Formula	Symmetry	Theory	Remark	Result	measured
Cs3PuSb2Te6	C2/m, no. 12	r²SCAN+rVV10	-	energy above the hull (EAH) 19 meV/atom; E_coh 3.12 eV per atom; crystallographic density Dx 5.76 g/cm^3; energy of formation including the spin-orbit interaction -0.883 eV per atom	-
SrCuSn6	P4/mmm, no. 123	DFT (r2SCAN)	-	unscreened intraband plasma energy 5.05 eV; lowest plasmon excitation energy 12.49 eV; plasmonic quality factor −ε1/ε2 at 633 nm 0.61; solar absorptance of an opaque sample 28 %; visible light transmittance of a 10 nm film 17 %; hyperbolic bandwidth 0.00 eV	-
Hf2Ni9As	P4/mmm, no. 123	DFT (r2SCAN)	-	magnitude of CQ(As) 14.4 MHz; max. NQR freq. (As) 7.21 MHz	-
TiNbCP	P-6m2, no. 187	DFT (r2SCAN)	-	electronic density of states at the Fermi level N(EF) 0.22 per eV per atom	-
C10H32CuN2O14P4	P-1, no. 2	r²SCAN+rVV10	-	net magnetization 0.022 T	-
CaLaCo	Cmcm	DFT (r2SCAN)	-	intraband plasma frequency 1.71 eV; RMS Fermi velocity 2.19 ×10⁵ m/s; ρ0 × λ 40.3 ×10⁻¹⁶ Ω m²; minimum plasma energy ħω_p 1.56 eV; maximum plasma frequency 1.79 eV; best-axis ρλ 37.9 ×10⁻¹⁶ Ω m²	-
Ba2InOsO6	Fm-3m, no. 225	GW (G0W0@r²SCAN)	-	calculated min. direct gap 2.50 eV; quasiparticle weight at the valence band maximum 0.75; quasiparticle renormalization factor Z at the CBM 0.76	-
C15H16N5O3	P-1	r²SCAN+rVV10	-	average QTAIM atomic volume of C 9.4 Å^3; average QTAIM atomic volume of H 5.7 Å^3; average QTAIM atomic volume of O 17.2 Å^3; average QTAIM atomic volume of N 11.8 Å^3	-
NaVO2F2	P2_1, no. 4	DFT (r2SCAN)	-	second-order elastic constant C11 86.4 GPa; second-order elastic constant C12 43.8 GPa; second-order elastic constant C13 14.8 GPa; second-order elastic constant C22 120 GPa; second-order elastic constant C23 29.0 GPa; second-order elastic constant C33 82.4 GPa	-
Y3Ir2	R-3	DFT (r2SCAN)	-	V/N 23.4 A^3/atom	-
Ti2Si	Pnma, no. 62	DFT (r2SCAN)	-	second-order elastic constant C44 109 GPa; second-order elastic constant C55 59.9 GPa; second-order elastic constant C66 111 GPa	-
Sc2Ru5B2Sb	P4/mbm, no. 127	DFT (r2SCAN)	-	unscreened intraband plasma energy 3.60 eV; minimum principal-axis bare plasma energy ħω_p,min 2.45 eV; lowest plasmon excitation energy 21.82 eV; solar absorptance of an opaque sample 49 %; visible light transmittance of a 10 nm film 29 %; hyperbolic bandwidth 0.00 eV	-
C12H10N2NiO4	C2/c, no. 15	r²SCAN+rVV10	-	me* at 27° from [10−1] 2.1 m_e; electron mass parallel to the b-axis 2.2 m_e; me* along [101] 2.3 m_e	-
ScMg3Rh3	Cmmm, no. 65	DFT (r2SCAN)	-	ρλ figure of merit along the worst transport axis 16.3 ×10⁻¹⁶ Ω m²	-
TlMnTiTe3	P2_1/m, no. 11	r²SCAN+rVV10	-	shortest Mn–Te bond length 2.64 Å; shortest Ti–Te bond length 2.84 Å; shortest Tl–Te bond length 3.43 Å	-
NaScCl4	Pbcn, no. 60	r²SCAN+SOC	-	valence-band spin splitting Δv 0.00 meV; linear-in-k valence-band spin-splitting parameter 0.00 eV Å; spin splitting of the conduction band 0.00 meV; conduction-band spin-splitting coefficient α 0.00 eV Å	-
TiWCu	P4/nmm, no. 129	DFT (r2SCAN)	-	V/N 14.6 A^3/atom	-
CrB-type NbB	Cmcm	DFT (r2SCAN)	-	principal EFG component Vzz at the Nb site 2.48 ×10²¹ V/m²; ηQ(Nb) 0.11; magnitude of CQ(Nb) 19.2 MHz; max. NQR freq. (Nb) 3.19 MHz; principal EFG component Vzz at the B site 0.27 ×10²¹ V/m²; ηQ(B) 0.97	-
Cs2RbP2	C2/c, no. 15	r²SCAN+rVV10	-	average QTAIM atomic volume of Cs 39.4 Å^3; average QTAIM atomic volume of Rb 30.6 Å^3; average QTAIM atomic volume of P 37.9 Å^3	-
Ca6NiN5	P6_3/mcm, no. 193	DFT (r2SCAN)	-	site-averaged Ni spin moment (incl. induced contributions) 0.86 μ_B	-
C18H32Cl2N2O4	P-1, no. 2	r²SCAN+rVV10	-	energy above the hull (EAH) 180 meV/atom; E_coh 4.36 eV per atom; crystallographic density Dx 1.39 g/cm^3	-
FeWO4	Cmmm, no. 65	hybrid DFT (HSE06)	-	maximum absolute site-projected moment within Fe spheres 4.04 μ_B; maximum absolute site-projected moment within W spheres 0.43 μ_B; maximum absolute site-projected moment within O spheres 0.13 μ_B	FeWO4 (P2/c): ordered moment 4.75 μB (for Fe, 30 K, neutron powder diffraction)
Rb2Pa3UO12	R-3m, no. 166	DFT (r2SCAN)	-	shortest U–O bond length 2.07 Å; shortest Pa–O bond length 2.15 Å; shortest Rb–O bond length 3.23 Å	-
Ca2Cu3Ga4	Fmmm, no. 69	DFT (r2SCAN)	-	optical reflectivity R at 450 nm 63 %; optical reflectivity R at 550 nm 66 %; optical reflectivity R at 633 nm 72 %; optical reflectivity R at 650 nm 73 %	-
La3Pd4Ga7	C2/m, no. 12	DFT (r2SCAN)	-	occupation n_4s per Ga atom 1.1; Ga 4s-band center vs. EF (occupied states) -6.27 eV; occupation n_4p per Ga atom 2.0; Ga 4p-band center vs. EF (occupied states) -2.84 eV	-
Sc5Mn2C7	Cmmm, no. 65	DFT (r2SCAN)	-	average QTAIM atomic volume of Sc 10.0 Å^3; average QTAIM atomic volume of Mn 11.8 Å^3; average QTAIM atomic volume of C 13.1 Å^3	-
Co4Pt5	I4/mmm, no. 139	DFT (r2SCAN)	-	unscreened intraband plasma energy 5.38 eV; minimum principal-axis bare plasma energy ħω_p,min 5.06 eV; plasmonic quality factor −ε1/ε2 at 633 nm 0.66; solar absorptance of an opaque sample 26 %; visible light transmittance of a 10 nm film 16 %; hyperbolic bandwidth 0.00 eV	-
delafossite AgInO2	R-3m	DFT (r2SCAN)	-	r²SCAN energy gap without spin-orbit interaction 0.73 eV	band gap 1.92 eV (α, delafossite)
Ag6In2Al	C2/c, no. 15	DFT (r2SCAN)	-	mean atoms-in-molecules (AIM) charge on Ag -0.31 e; mean atoms-in-molecules (AIM) charge on In 0.37 e; mean atoms-in-molecules (AIM) charge on Al 1.12 e	-
Sr2PdSi	Amm2, no. 38	DFT (r2SCAN)	-	electronic density of states at the Fermi level N(EF) 0.53 per eV per atom	-
Na2LiTiCl6	P1, no. 1	r²SCAN+U shifted to the HSE06 gap	-	threshold energy for direct absorption of 1 per micrometer 2.88 eV; calculated absorption threshold measured from the band-gap energy 0.11 eV; threshold energy for direct absorption of 10 per micrometer 4.65 eV; direct-transition absorption coefficient α(589 nm) 0.00 per μm; ideal solar cell efficiency for a 0.5 μm thick absorber with direct absorption only 2.2 %	-
Zr6PtZn	I4/mmm, no. 139	DFT (r2SCAN)	metallic, and in good metals electrons carry most of the heat	bulk/shear modulus ratio 2.78; P-wave velocity VP 4.57 km s⁻¹; shear wave velocity 2.25 km s⁻¹; Debye sound velocity vD 2.53 km s⁻¹; Debye temperature (ΘD) 273 K; amorphous limit of the lattice thermal conductivity 0.67 W m-1 K-1	-